Formula; Space group; Case; Functional; Remark; Result; experiment
TiO2; P3221; -; PET-MAD-S 1.6 (machine-learned potential); -; "isotropic shear modulus μ (Hill approximation) 15.12 GPa; modulus of elasticity (Hill average) 42.51 GPa; ΔE (vs. C2/c phase) 9.08 meV atom⁻¹; isotropic Poisson ratio (VRH) 0.406; polycrystalline P-wave velocity 6.530 km/s; polycrystalline transverse sound velocity 2.599 km/s"; "TiO2 (P42/mnm): transverse speed of sound = 5.14 km/s (Voigt-Reuss-Hill average of measured elastic constants); TiO2 (rutile, P42/mnm): shear modulus = 112.44 GPa (single crystal, 298 K, Hill average from single-crystal constants, ultrasonic pulse), Young's modulus = 282 GPa (polycrystal, 298 K), Poisson's ratio = 0.28, longitudinal speed of sound = 9400 m/s (average value)"
Ga₂NAs; P3m1, No. 156; +2% uniaxial deformation along [112̄0]; r2SCAN meta-GGA; -; density of electronic states g(E) within roughly 0.2 eV on either side of the Fermi level 0.115 states/eV per atom; -
NbRe2; I4/mmm; -; revTPSS; doubtful; mean Fermi velocity ⟨vF⟩ 5.952 10⁵ m/s; -
ZnCdSSe; Pmc2₁, No. 26; -; DFT (PBEsol); -; longest Cd bond length in the first coordination shell 2.610 Å; -
MgGeNP; P3m1, No. 156; uniaxially strained by +2% along [112̄0], zero transverse strain; DFT (PBEsol); -; "direction-averaged hole mass mh (harmonic mean) 0.312 m_0; strain energy 3.503 meV atom⁻¹; uniaxial stress (tension positive) 3.287 GPa"; -
ZrMoN2; P-3m1; -4.5% biaxial strain in the (0001) plane, other dimensions held; DFT (PBE); -; "nearest-neighbor distance averaged over all atoms 2.168 Å; minimum first-shell coordination distance d_min of Zr 2.253 Å; longest Zr bond length in the first coordination shell 2.253 Å"; -
orthorhombic Ca₂Si; Pnma, No. 62; -2% uniaxial deformation along [010]; SevenNet-0+D3(BJ) (machine-learned potential); -; lowest zone-centre optic mode frequency (negative when imaginary) 81.63 1/cm; -
LuCs₃Br₆; Fm3̄m, No. 225; P = 1 GPa; DFT (PBEsol); doubtful; direction-averaged hole mass mh (harmonic mean) 2.280 m_0; -